Pb5S4Te (space group I4/m), neutral Te-on-S antisite, 30-atom cell by HSE06@PBE → computed widest gap near the Fermi level 0.547 eV, computed gap between filled and empty levels 0.547 eV
face-centered cubic Ru by LDA (VWN) → density of states within about 0.4 eV of the Fermi level 1.060 states/eV per atom
palladium nickel silicide (PdNi3Si4) (space group Pm), Zn_Ni (site 3 of 3), 8.33% Zn by DFT (PBEsol) → density of states within about 0.4 eV of the Fermi level 0.308 states/eV per atom
beta-MnO2 (space group P42/mnm), (001) surface, 5.7 Å film by DFT (PBEsol) (remark: not the ground state) → electron affinity 5.62 eV [expt.: MnO2 (β, P42/mnm): electron affinity 5.29 eV (pyrolytic, n-type, high vacuum after heat treatment)]
intermetallic PdPb2 (space group I4/mcm) by RPBE → volume 25.6 Å³ per atom [expt.: volume 22.95 Å³/atom (diffraction)]
ordered InSe0.75S0.25 (space group C2/m) by PBEsol+D3 → mean electron effective mass 0.07 electron masses
CoCrS2Br2 (space group Pmm2), sheet, 2 layers by rev-vdW-DF2 → net magnetic moment 0.50 μB per atom
ordered Hf0.5Zr0.5S2 (space group P2/m) by vdW-DF-cx (remark: doubtful) → mean electron effective mass 0.53 electron masses
sinoite (Si2N2O), (010)-oriented surface, 5.5 Å film by DFT (PBEsol) → surface energy 2.17 J/m²
hexagonal close-packed Na, (0001)-oriented surface, 15.5 Å film by PBEsol+D3(BJ) → work function 2.97 eV [expt.: Na (Im-3m): work function 2.75 eV]
cesium palladium platinum selenide (Cs2PdPt2Se4) (space group Fmmm), (110)-oriented surface, 8.6 Å film by DFT (r2SCAN) → surface energy 0.82 J/m²
Pd6SiGe2 (space group P-6) by DFT (r2SCAN) (remark: doubtful: it includes the strain energy of another functional's geometry) → formation energy -0.57 eV per atom
titanium nickel germanide (TiNiGe2) (space group Pmn2_1) by DFT (PBEsol) → lattice constant a 3.868 Å, lattice constant b 5.770 Å, lattice constant c 5.130 Å, density 7.306 g/cm³, mean distance to the nearest neighbour 2.440 Å, shortest distance between two atoms 2.401 Å
rock-salt PbSe (space group Fm-3m), (001)-oriented surface, 9.2 Å film by DFT (PBEsol) → electron affinity 3.77 eV [expt.: PbSe (Fm-3m): electron affinity 4.2 eV]
ordered ThSe0.5S2.5 (space group Pm) by mBJ → hole mass (harmonic mean over directions) 1.610 m_e
cobalt silver silicide (CoAgSi4) (space group R-3m), (11-20)-oriented surface, 7.6 Å film by DFT (PBEsol) → mean distance to the nearest neighbour 2.295 Å, distance between the film's outermost nuclei 5.970 Å, shortest distance between two atoms 2.208 Å
ZrTiPt2Se4Te4, sheet by hybrid DFT (HSE06) (remark: doubtful: it includes the strain energy of another functional's geometry) → energy of mixing from TiPtSe2Te2 and ZrPtSe2Te2 as such sheets 3.713 meV/atom
ordered Mg1.5CdZn0.5BeS4 (space group P2) by DFT (PBEsol) → energy of mixing from Mg3Cd2Zn3S8 and Mg3Cd2Be3S8 in the Cmm2 structure -7.172 meV/atom
ordered Al0.5Ga0.5BAs2 (space group P-42m) by DFT (PBEsol) → formation energy 0.00 eV per atom
intermetallic CoAg (space group P-6m2), (11-20)-oriented surface, 6.7 Å film by DFT (PBEsol) → density of states within about 0.2 eV of the Fermi level 1.141 states/eV per atom, spin polarisation near the Fermi level -75.80 %, largest spin moment on one atom 1.780 μB
Na4Fe2ZnCdAs4 (space group I-42m) by DFT (PBEsol) (remark: not the ground state) → net magnetic moment 0.53 μB per atom
Ta2SiC (space group P4/mmm) by MACE-MPA-0 (machine-learned potential) → bulk modulus 212 GPa
ordered BiSbS1.5Te1.5 (space group Cm), isolated sheet, 2 layers by DFT-LDA → ionization potential 5.49 eV
Fe2PtCo (space group Pmmm) by PET-OMat-S (machine-learned potential) → volume 12.7 Å³ per atom